Simulation summary

Y₅Sc₃Sb₈ (R3̄m), neutral Y vacancy (site 2 of 3), 32-atom cell, from the pure elements | HSE06 (remark: doubtful: it includes the strain energy of another functional's geometry) | defect formation enthalpy ΔHf 5.38 eV
Sr₂YCu₃O₆ (P4/mmm), (101) surface, 10.7 Å film | HSE06 | theoretical band gap 0.00 eV
Zn₇Al (P6̄m2), In replacing Zn (site 3 of 3), 1 in 21 | HSE06 (remark: doubtful: it includes the strain energy of another functional's geometry) | ΔE_sub 0.60 eV
BaPd₈P₂ (C2/m), neutral Pd vacancy (site 3 of 4), 33-atom cell, from the pure elements | MACE-MPA-0 (machine-learned potential) | defect formation enthalpy ΔHf 1.16 eV
Mo₂IrRh (Pmm2), neutral Rh vacancy, 32-atom cell | r2SCAN+SOC | D(E) averaged from about 0.4 eV below to about 0.4 eV above EF 0.780 states/eV per atom
BaPdSn (P2₁3), (001) surface, 10.6 Å film | SevenNet-l3i5 (machine-learned potential) | surface energy 0.41 J/m^2
Sc4HfCu5 (P4/mmm), (110) surface, 9.0 Å film | HSE06 | theoretical band gap 0.00 eV
WMo₂CrN₄ (P6̄m2) | BEEF-vdW | D(E) averaged from about 0.4 eV below to about 0.4 eV above EF 0.564 states/eV per atom
SnGe (R3̄m), Si replacing Sn (next to 4 Ge), 1 in 16 | PBEsol | D(E) averaged from about 0.4 eV below to about 0.4 eV above EF 0.137 states/eV per atom
In6GaAs7 (I-4m2), Pb substituting for In (site 1 of 3), 1 in 12 | PBEsol | ΔE_sub 1.18 eV
ZnInGe (P1̄) | HSE06 | theoretical band gap 0.00 eV
Ag₂In₂STe₂Se (C2) | rSCAN (remark: doubtful: it includes the strain energy of another functional's geometry) | energy relative to the composition-weighted average of Ag₂In₂STe₃ and Ag₂In₂SSe₃ in their C2 forms 9.520 meV atom⁻¹
NbMoAl₆ (C2/m), (010) surface, 7.7 Å film | r²SCAN | E_vac − EF 4.46 eV
MnFeSn₄ (I422) | HSE06 (remark: doubtful: it includes the strain energy of another functional's geometry) | formation energy 0.15 eV per atom
EuHg (Pm3̄m) | PBEsol | atomic volume 27.4 Å³ per atom [expt.: volume = 29.21 Å³/atom (diffraction)]
Cd₂HgSSe₂ (Cmc2₁), (010) surface, 7.4 Å film | r²SCAN | CBM depth below vacuum 4.44 eV